Within r2SCAN, orthorhombic TaMoC2 (space group #44) is found to have a density of states within about 0.2 eV of the Fermi energy of 0.577 states/eV per atom and an average vF of 3.353 10⁵ m/s.
Within PBEsol, orthorhombic AgCuO (space group #63) (+1.5% biaxial strain in the (100) plane) is found to have a unit cell dimension a of 4.569 Å, a cell parameter along the b axis of 5.954 Å, a c of 5.939 Å, a mass per unit volume of 7.704 g/cc, a mean distance to the closest neighbouring atom of 1.999 Å and a shortest O nearest-neighbour distance of 1.826 Å.
Within r2SCAN, rhombohedral CoAg (space group #166) (+2.25% uniaxial strain along [0001]) is found to have a calculated E_gap of 0.0 eV.
TaMn2 Laves phase was studied in PBE, where its density of states within about 0.4 eV of the Fermi energy equals 1.459 states/eV per atom.
orthorhombic BiSb3SeTe5 (space group #44) was studied in vdW-DF-cx (remark: doubtful: it includes the strain energy of another functional's geometry), where its formation energy from the elements equals 0.0 eV atom⁻¹.
trigonal PdTl2Si2 (space group #164) was studied in PET-OMAD-S (machine-learned potential), where its incompressibility equals 56 GPa.
monoclinic BaSnP2O8 (space group #12) (+2.4% uniaxial strain along [001], other dimensions held) was studied in PBE (remark: doubtful), where its mh* (harmonic average over directions) equals 2.468 m₀.
Within PBEsol, orthorhombic ordered W0.5Mo0.5N (space group #25) (+1.5% uniaxial strain along [010], other dimensions held) is found to have a lowest ω_opt(Γ) (< 0 if imaginary) of 90.39 1/cm.
tetragonal BaPdNiAs2 (space group #119) (+1% biaxial strain in the (110) plane) was studied in vdW-DF, where its calculated E_gap equals 0.0 eV.
Within PBE0@PBE, orthorhombic ZnSnO2 (space group #25) (at 4 GPa) is found to have a calculated min. direct gap of 2.566 eV.
As measured, Si3N4 (P63/m) at ambient pressure has a volume of 10.42 Å³/atom (diffraction). Within GFN1-xTB (tight binding), gamma-trisilicon tetranitride (space group #227) (at 1.5 GPa) is found to have a volume per atom of 9 Å3/atom.
Within PBEsol, B2 RuHf (space group #221) is found to have an elastic constant C44 of 85.51 GPa, a Voigt-Reuss-Hill Poisson ratio ν_VRH of 0.291, a longitudinal sound velocity vl (polycrystalline) of 5.024 km/s, a polycrystalline shear wave velocity of 2.726 km/s and a Debye characteristic temperature from elastic data of 356.2 K.
Within PBE, tetragonal Ni2NH (space group #115) (at 16 GPa) is found to have a volume per atom of 8 Å3/atom.
Within EAM (force field), rhombohedral NiPt (space group #166) is found to have a volume per atom of 13 Å3/atom.
Within LDA, Na2FeO3 (space group Cmc21) is found to have a net spin moment of 0.0 Bohr magnetons per atom.
tetragonal TaTiC2 (space group #123) was studied in revPBE, where its volume per atom equals 11 Å3/atom.
trigonal PbMgS2 (space group #156) was studied in PET-OMat-S (machine-learned potential), where its formation energy from the elements equals -0.9 eV atom⁻¹.
A sheet of GaHO2 (on the lattice of AuHO2) was studied in HSEsol, where its VBM depth below vacuum equals 7.0 eV.
Within rev-vdW-DF2, monoclinic HfSSe (space group #12) is found to have a volume per atom of 24 Å3/atom.
tetragonal RbKNb2O6 (space group #123) (+0.8% uniaxial strain along [001]) was studied in PBEsol, where its volume per atom equals 13 Å3/atom.
As measured, unstrained NiFe (P4/mmm) has a volume of 11.49 Å³/atom (diffraction). Within PET-OMat-S (machine-learned potential), NiFe (space group R-3m) (+0.5% biaxial strain in the (0001) plane) is found to have a volume per atom of 11 Å3/atom.
HfSnO4 (space group Cmmm) (+3% biaxial strain in the (001) plane, other dimensions held) was studied in PBEsol (remark: without LO-TO splitting), where its highest optical phonon frequency at Γ equals 691 1/cm.
Within PW91, rhombohedral RuCoNi2Si8 (space group #160) (at 6 GPa) is found to have a density of states within about 0.4 eV of the Fermi energy of 0.279 states/eV per atom.
Within WC, orthorhombic RuTaO4 (space group #65) (at 5 GPa) is found to have a density of states within about 0.2 eV of the Fermi energy of 0.648 states/eV per atom, a spin polarization P close to the Fermi level of -33.82 % and a max. atomic spin moment ms of 0.297 μB.